Ti2W5 (R-3m) / PET-MAD-S 1.6 (machine-learned potential) / c44: 83.25 GPa / VRH Poisson's ratio: 0.312 / aggregate compressional wave velocity VP: 4.623 km/s / polycrystalline shear wave velocity: 2.414 km/s / θD^el: 319.3 K
Sn2Ge9C (P3m1, no. 156) / SevenNet-0 (machine-learned potential) (remark: doubtful: it relaxed to a cell whose proportions differ from the given one's by over 8%) / isotropic shear modulus μ (Hill approximation): 7.91 GPa / Young's modulus E in the Hill approximation: 22.44 GPa / c11: 46.46 GPa / c12: 38.00 GPa / c13: 45.68 GPa / c33: 97.01 GPa
LiTaN2 (I-42d, no. 122), at the lattice parameters of LiVN2 / r2SCAN (remark: without LO-TO splitting) / highest-frequency Γ mode without LO–TO splitting: 953 cm⁻¹
TiTaV2Ge2 (P4mm, no. 99) / PBEsol+DMFT / long-time d-shell moment in the paramagnet (maximum over sites): 0.143 Bohr magnetons / max. instantaneous d moment: 1.821 Bohr magnetons / m*/m_band: 1.176
InAl3N4 (Amm2) / HSE06 / theoretical Eg^dir: 3.177 eV
AgCuGa2O4 (P-6m2) / PBEsol+U / electron effective mass m*: 0.35 m_0
WCu5 (R32, no. 155) / PBEsol (remark: doubtful: the cells may be in different spin or electronic states, so their differences needn't come from the stated change) / electronic DOS in a window of about ±0.2 eV centered on the Fermi energy: 0.834 states/eV per atom / ħω_p (directional average): 2.443 eV / ab-plane unscreened plasma frequency: 2.155 eV / bare c-axis plasma frequency ωp,c: 2.936 eV / direction-averaged ρλ: 17.89 10⁻¹⁶ Ω m² / in-plane ρ0 × λ (⊥ c): 24.16 10⁻¹⁶ Ω m²
MgZn3Se2Te2 (P3m1, no. 156), (0001) biaxial strain, ε = -2.4% / vdW-DF2 (remark: without LO-TO splitting) / highest-frequency Γ mode without LO–TO splitting: 284 cm⁻¹
Zn4S3Te (R3m, no. 160), [0001] axis strained by -4.5%, remaining dimensions unchanged / PET-OMAD-S (machine-learned potential) / lowest zone-center optical phonon frequency (negative if imaginary): 34.20 cm⁻¹
TiCrSn2O8 (Immm, no. 71) / PBEsol / electronic DOS in a window of about ±0.4 eV centered on the Fermi energy: 0.233 states/eV per atom / spin polarization around the Fermi energy: 99.95 % / isotropic shear modulus μ (Hill approximation): 98.13 GPa / Young's modulus E in the Hill approximation: 255.6 GPa / largest single-site spin moment (m_max): 1.774 Bohr magnetons / VRH Poisson's ratio: 0.302
InGa3Sb4 (R3m, no. 160) / r2SCAN / cell volume per atom: 30 Å^3/atom
bct indium, uniaxially strained by +2% along [001] / r2SCAN+SOC / electronic DOS in a window of about ±0.2 eV centered on the Fermi energy: 0.394 states/eV per atom / average Fermi velocity: 16.35 10⁵ m/s / ħω_p (directional average): 10.55 eV / ab-plane unscreened plasma frequency: 10.41 eV / bare c-axis plasma frequency ωp,c: 10.82 eV / direction-averaged ρλ: 7.501 10⁻¹⁶ Ω m² [measured: unstrained In (I4/mmm): plasma energy 10.9 eV (unrestricted Drude plus two-Lorentz fit)]